Calculated properties

B1 F6 Mn1 (space group No. 2) / r2SCAN+U+rVV10 / calculated band-gap energy 1.5 eV
tetrachloroplumbane (space group No. 59) / PBE / ρ 3.67 g/cm^3 / formation energy with respect to competing phases 22 meV/atom / cohesive energy (E_coh) 2.44 eV per atom
Cs1 Hf1 Mn1 Sb1 Te2 (space group No. 63) / r2SCAN+rVV10 / maximum on-site magnetic moment 4.02 μ_B / magnetisation μ0M 0.00 T / energy of the lowest non-ferromagnetic order relative to the ferromagnetic state -114 meV per magnetic atom
ordered Cs0.5Na0.5MnAs (space group No. 129), transition: Néel / r2SCAN+rVV10 fit to orders / mean-field Néel temperature T_N from energy mapping 1335 K / Weiss constant from a fit to ordered spin states -2131 K / spin-wave bandwidth (total-energy mapping method) 157 meV / spin-wave velocity vsw from exchange constants fitted to different magnetic orders 47.6 km s⁻¹
lithium beryllium phosphate (space group No. 146) / an optimally tuned hybrid / calculated band-gap energy 10.5 eV
Ga2 Li3 Ni1 (space group No. 141) / r2SCAN / volume 13 A^3/atom
Hf2Ni2IrPt3 (space group Cmmm) / r2SCAN / formation energy per atom -0.9 eV per atom
As3 Fe3 Si4 (space group No. 166) / r2SCAN / calculated Eg (direct) 0.13 eV
tripotassium hexafluoronickelate (space group No. 166) / r2SCAN+U / formation energy per atom -2.6 eV per atom
CaZn2Ge2 (space group I4/mmm) / PBE / volume 20 A^3/atom; vs experiment: volume = 19.23 Å³/atom (diffraction)
Nb1 Rb3 Te4 (space group No. 217) / HSE06 / calculated band-gap energy 1.7 eV
Ag3 In1 K2 Te4 (space group No. 134) / HSEsol / formation energy per atom -0.6 eV per atom
antifluorite sodium monosulfide / r2SCAN / calculated band-gap energy 3.1 eV
CsTlGe2Br6 (space group Fm-3m) / HSEsol / calculated band-gap energy 0.7 eV
olivine-type cobalt(III) phosphate / r2SCAN / maximum on-site magnetic moment 2.91 μ_B / magnetisation μ0M 0.00 T / energy of the lowest non-ferromagnetic order relative to the ferromagnetic state -29.5 meV per magnetic atom; vs experiment: ordered moment = 3.1 μB (for Co, neutron powder diffraction)
Al2 Rh1 (space group No. 62) / r2SCAN / calculated band-gap energy 0.0 eV
Fe1 H1 Pd5 (space group No. 143) / r2SCAN / magnetic moment 0.6 μB/atom
CsH2P3O9 (space group P1) / r2SCAN / formation energy per atom -2.1 eV per atom
potassium lithium molybdate (space group No. 198) / an optimally tuned hybrid (PBE-based) / short-range HFX fraction αSR (tuned) 30.2 % / spread of the WF selected for tuning 3.10 Å²
ScRe3B4 (space group P63/m), no spin / r2SCAN / volume 11 A^3/atom
Mn1 Nb1 Pt2 Sn2 (space group No. 122) / PBE / magnetic moment 0.7 μB/atom
Cr2OCl2 (space group C2/c) / r2SCAN+U / maximum on-site magnetic moment 3.08 μ_B / magnetisation μ0M 0.00 T / energy of the lowest non-ferromagnetic order relative to the ferromagnetic state -65 meV per magnetic atom
Fe1 O6 Sb1 Y1 (space group No. 149) / r2SCAN+U / formation energy per atom -2.2 eV per atom
F6 Hf1 Tl2 (space group No. 225) / r2SCAN / ρ 6.97 g/cm^3 / formation energy with respect to competing phases 62 meV/atom / cohesive energy (E_coh) 4.87 eV per atom
Bi2 Cs2 Sn1 (space group No. 132) / HSE06 / volume 51 A^3/atom
barium cobalt arsenate (space group No. 2) / PBE / ρ 5.00 g/cm^3 / formation energy with respect to competing phases 78 meV/atom / cohesive energy (E_coh) 4.73 eV per atom
O12 Sc2 Si3 Sr3 (space group No. 230), compare: mixture / RPBE against the same mixture / RPBE energy relative to the mixture of competing phases 47 meV/atom
Ag5 Cl9 Hg2 (space group No. 139) / r2SCAN / magnetic moment 0.0 μB/atom
FeSeI (space group I212121) / r2SCAN+rVV10 / volume 31 A^3/atom
F1 Fe1 H2 O2 (space group No. 9), transition: Néel / r2SCAN+U fit to orders, Monte Carlo / Néel temperature TN from a fit to the energies of magnetic orderings 427 K
O2 P1 Ti3 (space group No. 63) / PBE / G-modulus 79 GPa / Young's modulus of elasticity 206 GPa
Au1 F5 Li2 (space group No. 14) / DD-r2SCANH with spin-orbit coupling / difference between the lowest direct and fundamental band gaps (E_dir − Eg) in DD-r2SCANH 0.19 eV